Computed values

compound	symmetry	case	method	remark	maximum zone-center phonon frequency (no LO-TO splitting) [cm^-1]	observed
Ni$_2$Ru$_5$Si$_2$Ge$_2$	P3m1	-	MACE-MPA-0 (machine-learned potential)	without LO-TO splitting	320	-
Ni$_2$PtFeSi$_5$	Imm2	-	SevenNet-l3i5 (machine-learned potential)	without LO-TO splitting	407	-
InSeO3F	No. 2	-	SevenNet-0 (machine-learned potential)	without LO-TO splitting	790	-
Ni$_4$HfScSi$_2$	Amm2	-	GGA-PBEsol	without LO-TO splitting	433	-
TaAs	I4$_1$md	-	PET-OMat-S (machine-learned potential)	without LO-TO splitting	254	highest zone-centre phonon = 261 cm⁻¹ (at room temperature, by polarised Raman scattering, on a single crystal)
La3CuO6	P2/m	-	SevenNet-0+D3(BJ) (machine-learned potential)	without LO-TO splitting	544	-
GaCu$_2$Sc$_2$	P4/mbm	-	PET-MAD-S 1.6 (machine-learned potential)	without LO-TO splitting	264	-
NbMo	Pm-3m	-3% uniaxial strain along [110], other dimensions held	PET-OMAD-S (machine-learned potential)	without LO-TO splitting	262	-
C$_{10}$H$_{10}$F$_6$IN$_2$P	C2/m	-	r2SCAN+D3(BJ)	without LO-TO splitting	3241	-
Mg$_4$BeTe$_5$	I$\bar{4}$	-	GGA-PBEsol	without LO-TO splitting	421	-
Hg3MgSTe3	R3m	-	GGA-PBEsol	without LO-TO splitting	264	-
Ga2NSb	P3m1	-	GGA-PBEsol	without LO-TO splitting	495	-
thiourea phase V (CH$_4$N$_2$S)	-	external pressure of 4.5 GPa	rVV10	without LO-TO splitting	3411	CH4N2S (Pnma) at ambient pressure: highest zone-centre phonon = 3377 cm⁻¹ (powder, FTIR transmission)
RbCsH$_2$	P4/mmm	-	GGA-PBEsol	without LO-TO splitting	716	-
MoY$_2$Pb$_3$O$_9$	P$\bar{3}$m1	-	PET-OMat-S (machine-learned potential)	without LO-TO splitting	808	-
Sn$_2$Mn$_2$Sm	I4/mmm	-	SevenNet-0 (machine-learned potential)	not the ground state; without LO-TO splitting	209	-
Ge$_7$Si$_2$C	R3m	-	PET-OMat-S (machine-learned potential)	without LO-TO splitting	607	-
Be2CdHgSe4	I-42m	-	PET-OMAD-S (machine-learned potential)	without LO-TO splitting	486	-
Ga2TeSe	P63mc	+0.8% biaxial strain in the (0001) plane	PET-OMat-S+D3(BJ) (machine-learned potential)	without LO-TO splitting	283	-
Pt$_2$W$_2$S$_6$TeSe	Cm	-	GFN1-xTB (tight binding)	without LO-TO splitting	434	-
Pt$_6$CaB$_2$	P6/mmm	-	PET-OMAD-S (machine-learned potential)	without LO-TO splitting	644	-
rutile MnF$_2$	-	-	SevenNet-0 (machine-learned potential)	without LO-TO splitting	404	highest zone-centre phonon = 476 cm⁻¹ (rutile, single crystal, 298 K, B2g, highest Raman-active mode; infrared modes not listed, Raman scattering)
C$_{16}$H$_{24}$I$_4$CuN$_2$	C2	-	rVV10	without LO-TO splitting	3183	-
NiV$_7$	Im$\bar{3}$m	-	GGA-PBEsol	without LO-TO splitting	303	-
PdMg$_2$	Fm$\bar{3}$m	-	r²SCAN	without LO-TO splitting	261	-
AuLiH$_2$	R$\bar{3}$m	-	GGA-PBEsol	without LO-TO splitting	2005	-
FeCo3Au3	R3m	-	MACE-MPA-0 (machine-learned potential)	without LO-TO splitting	206	-
Ga$_3$Fe$_2$	P$\bar{3}$m1	-	MACE-MPA-0 (machine-learned potential)	without LO-TO splitting	278	-
Zr4SiN5	R-3m	-	PET-OMAD-S (machine-learned potential)	without LO-TO splitting	617	-
Cd$_4$SrGe$_3$	P4/mmm	-	SevenNet-0 (machine-learned potential)	without LO-TO splitting	208	-
UAl3	Pm-3m	-	HSE	not the ground state; doubtful; without LO-TO splitting	266	-
BaRh3Cu2	P6/mmm	-	GGA-PBEsol	without LO-TO splitting	276	-